PBE+D3(BJ) predicts that LiAgSe (F-43m) (lattice parameters set to LiAgS values) has a ν_VRH of 0.430, a longitudinal wave velocity of the polycrystalline aggregate of 4.232 km/s, a v_t (polycrystal) of 1.478 km/s and a Debye temperature Θ_D from the average sound velocity of 194.4 K.
r2SCAN+D3(BJ) predicts that Cu2O (Pn-3m) has a ν_VRH of 0.487, a longitudinal wave velocity of the polycrystalline aggregate of 4.637 km/s, a v_t (polycrystal) of 0.736 km/s and a Debye temperature Θ_D from the average sound velocity of 107.5 K. In the lab, it shows a Poisson's ratio of 0.454 (single crystal, ultrasonic), a longitudinal speed of sound of 4.5 km/s (single crystal) and a Debye temperature of 181 K (from elastic constants).
PBEsol+D3(BJ) gives zinc-blende MgS a ν_VRH of 0.360, a longitudinal wave velocity of the polycrystalline aggregate of 6.521 km/s, a v_t (polycrystal) of 3.047 km/s and a Debye temperature Θ_D from the average sound velocity of 362.7 K.
PBE predicts that B20 FeSi has a ν_VRH of 0.236, a longitudinal wave velocity of the polycrystalline aggregate of 7.988 km/s, a v_t (polycrystal) of 4.693 km/s and a Debye temperature Θ_D from the average sound velocity of 696.4 K. In experiments on it, the Debye temperature is 690 K (from elastic constants, ultrasonic elastic constants).
PBEsol predicts that Ca2RuH6 (Fm-3m) has a ν_VRH of 0.211, a longitudinal wave velocity of the polycrystalline aggregate of 5.906 km/s, a v_t (polycrystal) of 3.573 km/s and a Debye temperature Θ_D from the average sound velocity of 545.1 K.
r2SCAN predicts that rock-salt KBr (Fm-3m) has a ν_VRH of 0.271, a longitudinal wave velocity of the polycrystalline aggregate of 3.183 km/s, a v_t (polycrystal) of 1.784 km/s and a Debye temperature Θ_D from the average sound velocity of 178.9 K. Experimentally, it has a Poisson's ratio of 0.276 (298 K, adiabatic, Hill average of single-crystal elastic constants, ultrasonic), a longitudinal speed of sound of 3.075 km/s (isotropic speed), a transverse speed of sound of 1.685 km/s (NaCl structure, polycrystal, derived from elastic constants and density, VRH average) and a Debye temperature of 174 K (cubic).
PBEsol predicts that B1 AlN has a ν_VRH of 0.164, a longitudinal wave velocity of the polycrystalline aggregate of 11.75 km/s, a v_t (polycrystal) of 7.452 km/s and a Debye temperature Θ_D from the average sound velocity of 1206 K. Experimentally, AlN (P63mc) has a Poisson's ratio of 0.26, a longitudinal speed of sound of 10.45 km/s (ceramic, sintered, 4-6 um grains, 1-2% voids), a transverse speed of sound of 6.27 km/s (ceramic, density 3.23 g/cm3) and a Debye temperature of 1150 K (298 K).
PBEsol predicts that BaSrZr2O6 (Fm-3m) has a ν_VRH of 0.253, a longitudinal wave velocity of the polycrystalline aggregate of 7.114 km/s, a v_t (polycrystal) of 4.093 km/s and a Debye temperature Θ_D from the average sound velocity of 555.8 K.
PBE predicts that K2HfCl6 (Fm-3m) has a ν_VRH of 0.286, a longitudinal wave velocity of the polycrystalline aggregate of 2.564 km/s, a v_t (polycrystal) of 1.404 km/s and a Debye temperature Θ_D from the average sound velocity of 150.6 K.
PBE gives cubic CsPbCl3 (Pm-3m) a ν_VRH of 0.314, a longitudinal wave velocity of the polycrystalline aggregate of 2.975 km/s, a v_t (polycrystal) of 1.550 km/s and a Debye temperature Θ_D from the average sound velocity of 153.9 K. In experiments on it, the Poisson's ratio is 0.373 (cubic perovskite, 323 K, Hill average of single-crystal constants, pulse ultrasonic elastic constants), the longitudinal speed of sound is 2.594 km/s (cubic perovskite, single crystal, 323 K, isotropic Hill average from single-crystal elastic constants, ultrasonic pulse), the transverse speed of sound is 1.166 km/s (cubic perovskite, 323 K, isotropic Hill average from single-crystal constants, pulse ultrasonic elastic constants) and the Debye temperature is 119 K (cubic perovskite, 323 K, from elastic constants, from Hill average velocities, pulse ultrasonic elastic constants).
LAK predicts that diamond-cubic Ge has a ν_VRH of 0.172, a H_V (empirical estimate) of 7.985 GPa, a longitudinal wave velocity of the polycrystalline aggregate of 5.187 km/s, a v_t (polycrystal) of 3.264 km/s and a Debye temperature Θ_D from the average sound velocity of 369.3 K. As measured, Ge (Fd-3m) has a Poisson's ratio of 0.207 (isotropic average of measured elastic constants), a Knoop hardness of 800 kgf/mm² (diamond, 298 K), a longitudinal speed of sound of 5400 m/s, a transverse speed of sound of 3.207 km/s (cubic, 0 K) and a Debye temperature of 366 K (calorimetric, low-temperature limit).
PBE gives zinc-blende CdTe (F-43m) a ν_VRH of 0.333, a longitudinal wave velocity of the polycrystalline aggregate of 3.117 km/s, a v_t (polycrystal) of 1.561 km/s and a Debye temperature Θ_D from the average sound velocity of 157.3 K. Measurements on CdTe (F-43m) find a Poisson's ratio of 0.4, a longitudinal speed of sound of 3.08 km/s, a transverse speed of sound of 1.7 km/s (zincblende, 300 K) and a Debye temperature of 161 K (calorimetric, low-temperature heat capacity).
SevenNet-0 (machine-learned potential) predicts that cubic RbCdF3 (Pm-3m) has a ν_VRH of 0.320, a longitudinal wave velocity of the polycrystalline aggregate of 4.253 km/s, a v_t (polycrystal) of 2.189 km/s and a Debye temperature Θ_D from the average sound velocity of 276.9 K. As measured, RbCdF3 (Pm-3m) has a Poisson's ratio of 0.316 (perovskite (cubic), 298 K, Hill average from single-crystal constants, ultrasonic pulse), a longitudinal speed of sound of 4.387 km/s (cubic perovskite, 298 K, Hill average of single-crystal elastic constants, ultrasonic pulse), a transverse speed of sound of 2.274 km/s (cubic perovskite, 298 K, Hill average of single-crystal elastic constants, ultrasonic pulse) and a Debye temperature of 294.5 K (perovskite (cubic), 298 K, from elastic constants, from room-temperature elastic constants, Hill average).
optB86b-vdW predicts that zinc-blende AlSb has a ν_VRH of 0.268, a H_V (empirical estimate) of 4.286 GPa, a longitudinal wave velocity of the polycrystalline aggregate of 4.651 km/s, a v_t (polycrystal) of 2.617 km/s and a Debye temperature Θ_D from the average sound velocity of 279.6 K. In the lab, it shows a Poisson's ratio of 0.33 (zincblende), a Knoop hardness of 4 GPa, a longitudinal speed of sound of 4.85 km/s (298 K), a transverse speed of sound of 2.84 km/s and a Debye temperature of 292 K (referred to 0 K).
r2SCAN predicts that antifluorite Mg2Ge (Fm-3m) has a ν_VRH of 0.164, a longitudinal wave velocity of the polycrystalline aggregate of 6.249 km/s, a v_t (polycrystal) of 3.962 km/s and a Debye temperature Θ_D from the average sound velocity of 466.7 K. Measurements on it find a Debye temperature of 492 K (single crystal, from elastic constants).
PBEsol gives antiperovskite Cr3GaN (Pm-3m) a ν_VRH of 0.291, a longitudinal wave velocity of the polycrystalline aggregate of 7.640 km/s, a v_t (polycrystal) of 4.145 km/s and a Debye temperature Θ_D from the average sound velocity of 623.4 K.
PBEsol predicts that LaB6 (Pm-3m) has a ν_VRH of 0.203, a longitudinal wave velocity of the polycrystalline aggregate of 8.664 km/s, a v_t (polycrystal) of 5.292 km/s and a Debye temperature Θ_D from the average sound velocity of 805.5 K. In the lab, it shows a Poisson's ratio of 0.2 and a Debye temperature of 885 K.
PBE gives Ba2TiNbO6 (Fm-3m) a ν_VRH of 0.249, a longitudinal wave velocity of the polycrystalline aggregate of 6.853 km/s, a v_t (polycrystal) of 3.963 km/s and a Debye temperature Θ_D from the average sound velocity of 549.3 K.
PBE predicts that L12 Au3Ni has a ν_VRH of 0.422, a longitudinal wave velocity of the polycrystalline aggregate of 3.398 km/s, a v_t (polycrystal) of 1.251 km/s and a Debye temperature Θ_D from the average sound velocity of 167.1 K.
r2SCAN+D4 predicts that MgHgO2 (P3m1) (remark: doubtful: the result may have an error that comes from the set-up or the analysis) has a ν_VRH of 0.467 and a longitudinal wave velocity of the polycrystalline aggregate of 5.295 km/s.
r2SCAN gives zinc-blende GeC (F-43m) a ν_VRH of 0.166, a H_V (empirical estimate) of 24.34 GPa, a longitudinal wave velocity of the polycrystalline aggregate of 8.271 km/s, a v_t (polycrystal) of 5.234 km/s and a Debye temperature Θ_D from the average sound velocity of 750.0 K.
LDA gives PbSiO3 (Pm-3m) (lattice parameters set to PbGeO3 values) a ν_VRH of 0.235.
PBEsol gives AgWO3 (Pm-3m) a ν_VRH of 0.387, a longitudinal wave velocity of the polycrystalline aggregate of 5.793 km/s, a v_t (polycrystal) of 2.491 km/s and a Debye temperature Θ_D from the average sound velocity of 367.9 K.
r2SCAN gives rock-salt AgBr (Fm-3m) a ν_VRH of 0.398, a longitudinal wave velocity of the polycrystalline aggregate of 3.032 km/s, a v_t (polycrystal) of 1.249 km/s and a Debye temperature Θ_D from the average sound velocity of 145.5 K. Measurements on it find a Poisson's ratio of 0.401 (isotropic-solid value), a longitudinal speed of sound of 2.9 km/s and a Debye temperature of 140 K (calorimetric, fit at T near theta/2).